crystal	symmetry	system	functional	remark	result	lab value
A15 Ta3Sb	-	-	PBEsol	-	mean density of states in a window of roughly ±0.2 eV centred on EF 0.371 states/eV per atom	-
Zr2S3Te	P3m1	-	PBE+rVV10L	-	mean density of states in a window of roughly ±0.2 eV centred on EF 0.507 states/eV per atom	-
Sn4As	I4/mmm	keeping the Bi4As lattice	PBE+rVV10L	-	mean density of states in a window of roughly ±0.2 eV centred on EF 0.604 states/eV per atom	-
InAg2N2I	I-4m2	+1.5% biaxial strain parallel to (001)	vdW-DF-C09	-	mean density of states in a window of roughly ±0.2 eV centred on EF 0.364 states/eV per atom; energy relative to the unstrained structure 5.552 meV/atom; mean biaxial stress (tension positive) 3.197 GPa	-
Hf2Ti2CN3	Cm	+1.6% biaxial strain in the (001) plane, other dimensions held	r²SCAN	-	mean density of states in a window of roughly ±0.2 eV centred on EF 0.365 states/eV per atom; energy relative to the unstrained structure 10.66 meV/atom; mean biaxial stress (tension positive) 9.768 GPa	-
PtNiAl	P3m1	-	PBE	-	mean density of states in a window of roughly ±0.2 eV centred on EF 0.665 states/eV per atom; average Fermi velocity 4.439 10⁵ m/s; directionally averaged bare plasma frequency 5.829 eV; free-carrier plasma energy in the ab plane 6.419 eV; c-axis Drude plasma frequency 4.420 eV; direction-averaged ρλ 8.626 10⁻¹⁶ Ω m²	-
Sn2Ag3Ni3	Pm	-	r²SCAN	-	mean density of states in a window of roughly ±0.2 eV centred on EF 0.445 states/eV per atom	-
Nb2TaCN2	C2	-	rSCAN	-	mean density of states in a window of roughly ±0.2 eV centred on EF 0.428 states/eV per atom	-
MoNbN2	P6_3/mmc	-	PBEsol	-	mean density of states in a window of roughly ±0.2 eV centred on EF 0.326 states/eV per atom	-
iron diantimonide (FeSb2)	Pnnm	-0.75% biaxial strain parallel to (010)	PBEsol	doubtful	mean density of states in a window of roughly ±0.2 eV centred on EF 0.438 states/eV per atom	-
AlPN2	P-6m2	on the lattice of AlBN2	PBEsol+D3(BJ)	-	mean density of states in a window of roughly ±0.2 eV centred on EF 0.301 states/eV per atom; average Fermi velocity 7.358 10⁵ m/s	-
Al3Cu3Ni2	P-6m2	-	LDA	-	mean density of states in a window of roughly ±0.2 eV centred on EF 0.482 states/eV per atom	-
fcc elemental tantalum	-	-	TPSS	-	mean density of states in a window of roughly ±0.2 eV centred on EF 1.224 states/eV per atom; average Fermi velocity 5.558 10⁵ m/s	-
Ga4InP2Sb3	R3m	under biaxial strain of +1.5% in the (0001) plane, other dimensions fixed	PBE+D3(BJ)	-	mean density of states in a window of roughly ±0.2 eV centred on EF 0.034 states/eV per atom	-
TiHfN2	P4/nmm	-	PBE	-	mean density of states in a window of roughly ±0.2 eV centred on EF 0.398 states/eV per atom; polycrystalline shear modulus in the Voigt-Reuss-Hill approximation 160.3 GPa; Young's modulus (Voigt–Reuss–Hill average) 396.7 GPa; elastic stiffness coefficient c11 472.8 GPa; elastic stiffness coefficient c12 205.4 GPa; elastic stiffness coefficient c13 104.5 GPa	-
WZrTe8	P422	-1% biaxial strain parallel to (110)	PBEsol	-	mean density of states in a window of roughly ±0.2 eV centred on EF 0.281 states/eV per atom; energy relative to the unstrained structure 1.679 meV/atom; mean biaxial stress (tension positive) -0.899 GPa	-
fcc iridium	-	-	LDA	-	mean density of states in a window of roughly ±0.2 eV centred on EF 0.912 states/eV per atom; average Fermi velocity 7.930 10⁵ m/s; polycrystalline shear modulus in the Voigt-Reuss-Hill approximation 238.8 GPa; Young's modulus (Voigt–Reuss–Hill average) 595.4 GPa; elastic stiffness coefficient c11 625.7 GPa; elastic stiffness coefficient c12 274.4 GPa	shear modulus 210 GPa (fcc, 298 K, annealed), Young's modulus 528 GPa, C11 590 GPa (fcc), C12 242 GPa (single crystal, 300 K)
AlInAsSb	R3m	keeping the GaAlAsSb lattice	PBE+D3	-	mean density of states in a window of roughly ±0.2 eV centred on EF 0.046 states/eV per atom	-
W3Ta3N4	P4mm	-	PBEsol	-	mean density of states in a window of roughly ±0.2 eV centred on EF 0.275 states/eV per atom	-
tetragonal WSi2	I4/mmm	-2.25% biaxial strain in the (100) plane	PBE	-	mean density of states in a window of roughly ±0.2 eV centred on EF 0.098 states/eV per atom; energy relative to the unstrained structure 23.62 meV/atom; mean biaxial stress (tension positive) -12.61 GPa	-
Ti2W3Cu	C2	at 6 GPa	PBEsol	-	mean density of states in a window of roughly ±0.2 eV centred on EF 1.023 states/eV per atom	-
Mg2PdZn	P4/mmm	-3% uniaxial strain along [110]	r²SCAN	-	mean density of states in a window of roughly ±0.2 eV centred on EF 0.305 states/eV per atom	-
Al6CuAg	P4/mmm	under biaxial strain of +1.6% in the (001) plane, other dimensions fixed	LDA	-	mean density of states in a window of roughly ±0.2 eV centred on EF 0.363 states/eV per atom; energy relative to the unstrained structure 5.431 meV/atom; mean biaxial stress (tension positive) 3.545 GPa	-
Al2Na2SiSb	P4mm	keeping the Na2Al2SiGe lattice	LDA	doubtful	mean density of states in a window of roughly ±0.2 eV centred on EF 0.314 states/eV per atom	-